According to r2SCAN, ZrO2 (Pbcn) has an average ε∞ of 4.700 and a direction-averaged n(0) of 2.168. In experiments on ZrO2 (cubic, Fm-3m), the refractive index is 2.17. In experiments on ZrO2 (phase not stated), the electronic permittivity is 4.8 (refractive index squared).

According to PET-OMat-S (machine-learned potential), ordered Si0.5Sn0.5 (Imm2) has a V/N of 28 Å³ per atom.

At the PBE level, ordered Si0.5Ge0.5 (P63/mmc) (remark: doubtful) shows a near-Fermi-level density of states (DOS, window half-width ≈ 0.2 eV) of 0.349 states/eV per atom.

According to PW91, HfBi2PbO6 (R3) (constrained to the PbBi2TiO6 lattice) has a theoretical energy gap of 2.0 eV.

According to WC, Ga2InScO6 (R3) ((0001) in-plane biaxial strain of -1.5%) has a theoretical energy gap of 2.9 eV.

According to PBEsol, ScNaO2 (I41/amd) has a formation energy from the elements of -2.9 eV/atom.

According to r2SCAN, TaWGe2 (R-3m) has a theoretical energy gap of 0.0 eV.

According to LAK, SrGeCO (P3m1) has an electron effective mass m* of 0.18 m_e.

According to PBEsol, Ni2Ti2GeSi (P21/m) ((010) in-plane biaxial strain of -1%) has a V/N of 13 Å³ per atom.

At the PET-OMat-S (machine-learned potential) level, NiCoRuSi6 (P3m1) (uniaxial [11-20] strain of -1%) shows a V/N of 14 Å³ per atom.

At the HSE06@PBE level, BaMgHfZrO6 (Pmmm) shows a theoretical direct band gap of 3.611 eV.

According to Vashishta (force field), 27R-SiC (R3m) (+0.5% biaxial strain in the (0001) plane) has a strain energy Es of 0.729 meV per atom and a mean in-plane stress (negative in compression) of 2.233 GPa.

At the PBE level, NbBiO4 (P-1) shows a theoretical direct band gap of 2.569 eV. In the lab, NbBiO4 (P-1) shows an optical gap of 3.36 eV (at an unstated temperature, by diffuse reflectance, on a polycrystal).

According to PBE, an ultrathin sheet of W2TaS5Se has a mean nearest-neighbor separation of 2.440 Å, a vertical height h between the lowest and highest atoms of 3.312 Å, a lattice parameter along the a axis of 3.274 Å, a unit-cell edge length b of 17.00 Å and a mean bond length between the Ta site and its 6 nearest neighbours of 2.504 Å.

According to PBEsol, an ultrathin sheet of MnCdCl4 has a maximum atom-resolved spin moment of 4.325 μ_B.

At the PBE+D3 level, Mg3PAs (Pmm2) shows a frequency of the lowest Γ-point optical mode (negative values denote imaginary frequencies) of 107.1 cm^-1.

At the PET-OMat-S (machine-learned potential) level, AlSc3Si (Pm-3m) shows a shear modulus (VRH average) of 40.04 GPa, a Hill Young's modulus EH of 98.41 GPa, a single-crystal elastic constant C11 of 171.0 GPa, a single-crystal elastic constant C12 of 5.30 GPa, a single-crystal elastic constant C44 of 23.44 GPa and a Poisson's ratio νH in the Hill approximation of 0.229.

At the PBE level, In2Ni3Cu (P-6m2) ((0001) in-plane biaxial strain of +1%) shows a near-Fermi-level density of states (DOS, window half-width ≈ 0.2 eV) of 0.476 states/eV per atom.

According to PBE, SnTl4S4 (P-43m) has a directionally averaged hole effective mass (harmonic mean) of 0.582 m_e.

According to PBEsol, SnCd3Sc2O8 (Cm) has a formation energy from the elements of -2.0 eV/atom.

At the PBE level, ordered Mg0.25Zn0.75O (I-42m) ((001) in-plane biaxial strain of +0.75%) shows a frequency of the lowest Γ-point optical mode (negative values denote imaginary frequencies) of 137.0 cm^-1.

According to PBEsol, Al4PAs2Sb (Pmm2) ((001) in-plane biaxial strain of +3%) has a largest P–ligand distance in the first coordination shell of 2.444 Å and a strain perpendicular to the (001) plane of -3.228 %.

At the rSCAN level, Al2In2BiAs2Sb (Pmm2) (remark: doubtful: it includes the strain energy of another functional's geometry) shows a formation energy from the elements of -0.3 eV/atom.

At the PBEsol level, an ultrathin sheet of PtZrS2Se2 (uniaxial strain of +1.5% parallel to the shortest primitive vector) (remark: doubtful) shows an ionisation energy of 5.8 eV.

At the PBEsol level, CdGeSb4P2 (P-6m2) (P = 3 GPa) (remark: doubtful) shows a near-Fermi-level density of states (DOS, window half-width ≈ 0.2 eV) of 0.384 states/eV per atom.

At the AM05 level, ReK2I6 (Fm-3m) shows a total magnetic moment per atom of 0.3 μB/atom.

At the LDA level, CaGaGeH (P3m1) (-1% biaxial strain in the (0001) plane) (remark: without LO-TO splitting) shows a highest Γ-point phonon frequency of 1240 cm^-1.

According to PBEsol0, TiO2-II (uniaxial [001] strain of +0.5%) has a theoretical direct band gap of 4.969 eV. As measured, unstrained TiO2 (anatase, I41/amd) has a smallest direct gap of 3.98 eV (experiment quoted from earlier work).

According to optB88-vdW, Co6HfGe3Si3 (P-6m2) (uniaxial [11-20] strain of +1.5%) has a near-Fermi-level density of states (DOS, window half-width ≈ 0.4 eV) of 0.655 states/eV per atom.

At the CHGNet 0.3.0 (machine-learned potential) level, Ni2BaAs2 (C2/m) ((001) in-plane biaxial strain of +2%) shows a V/N of 21 Å³ per atom.

At the PBE+D3 level, PbCsFBr2 (P4/mmm) shows a V/N of 36 Å³ per atom.

At the PET-OMat-S (machine-learned potential) level, FeNi (Pm-3m) shows a total energy with respect to the P4/nmm structure of 104.6 meV per atom.